Computed values

formula & symmetry & system & method & remark & atomic volume [Å³ per atom] & lab value \\
\hline
B1 MgTe & - & under 3 GPa & GGA-PBE & - & 25.2 & MgTe (P63mc) at ambient pressure: volume = 32.42 Å³/atom (diffraction) \\
t-Te & - & - & DFT-LDA & - & 31.3 & volume = 33.99 Å³/atom (diffraction) \\
ZrTi3Si2Ge2 & Pm & +1.6% biaxial strain in the (010) plane & GGA-PBE & - & 16.7 & - \\
HfZr2TiO8 & I-42m & -3% uniaxial strain along [100] & GGA-PBEsol & - & 10.7 & - \\
Mg3Cu2O4Cl2 & No. 139 & under 6 GPa & r²SCAN & - & 11.7 & - \\
ScGaO3 & No. 161 & - & GGA-PBE & - & 11.0 & - \\
Mo6GaBi & No. 200 & - & GGA-PBE & - & 16.4 & - \\
ordered Ge0.5Si2.5N4 & No. 6 & under biaxial strain of -1.5% in the (001) plane & PET-OMat-S (machine-learned potential) & - & 10.7 & - \\
ordered Hf0.25Zr0.75O2 & No. 115 & - & AM05 & - & 11.1 & - \\
Ni3Cu3Sn2 & No. 25 & uniaxially strained by -1% along [001] & GGA-PBEsol & - & 13.0 & - \\
ordered BiOBr0.5I0.5 & No. 99 & - & PBE+D3(BJ) & - & 22.7 & - \\
Ti5Nb2NiSi8 & Pm & +1% biaxial strain in the (001) plane & GGA-PBEsol & - & 14.6 & - \\
ordered Sn0.5Si0.5O2 & No. 65 & uniaxially strained by +0.8% along [100] & CHGNet 0.3.0 (machine-learned potential) & - & 10.2 & - \\
SiGe & Pmma & - & SCAN & - & 21.3 & - \\
FeCuB & No. 43 & - & GGA-PBE & - & 10.0 & - \\
RuPt & P-6m2 & +1.5% biaxial strain in the (11-20) plane & GGA-PBEsol & - & 14.4 & - \\
zinc blende TiC & - & - & GGA-PBE & - & 13.3 & TiC (Fm-3m): volume = 10.13 Å³/atom (diffraction) \\
CuO2 & No. 227 & under 4 GPa & GGA-PBE & - & 11.2 & CuO2 (Fmmm) at ambient pressure: volume = 18.93 Å³/atom (diffraction) \\
NbW2TiSe8 & P3m1 & - & PBE+D3(BJ) & - & 20.5 & - \\
ordered ScAl0.5Ga0.5O3 & No. 146 & under biaxial strain of +3.6% in the (0001) plane & PET-OMAD-S (machine-learned potential) & - & 10.6 & - \\
ZrSiO4 & No. 166 & under 6 GPa & GGA-PBE & - & 21.6 & ZrSiO4 (I41/amd) at ambient pressure: volume = 10.86 Å³/atom (diffraction) \\
YMn4Ni5In2 & No. 127 & - & GGA-PBE & - & 14.9 & - \\
VGe3 & Pm-3n & - & GGA-PBEsol & - & 15.7 & - \\
TaSbO5 & No. 6 & under biaxial strain of +0.8% in the (100) plane & SevenNet-0 (machine-learned potential) & - & 14.3 & - \\
V2MnRu & P4/mmm & - & SevenNet-l3i5 (machine-learned potential) & - & 12.9 & - \\
NaBiTi2O6 & No. 99 & - & r²SCAN & doubtful: it relaxed to a cell whose proportions differ from the given one's by over 8% & 12.4 & - \\
NaAgO & I4/mmm & started as I-4m2 & WC & - & 17.1 & volume = 17.43 Å³/atom (diffraction) \\
rutile VO2 & - & under biaxial strain of +2% in the (001) plane & MACE-MPA-0 (machine-learned potential) & - & 10.5 & unstrained VO2 (P42/mnm): volume = 9.77 Å³/atom (diffraction) \\
ordered WReS0.5Se3.5 & No. 6 & uniaxially strained by +3.6% along [100] & r2SCAN+D3(BJ) & - & 20.5 & - \\
ordered CdS0.5Te0.5 & No. 160 & uniaxially strained by +1% along [1-100] & GGA-PBEsol & - & 29.4 & - \\
LiNiOS & No. 156 & - & GGA-PBE & - & 11.7 & - \\
BeBrCl & No. 55 & uniaxially strained by -1% along [001] & r2SCAN+rVV10 & - & 24.0 & - \\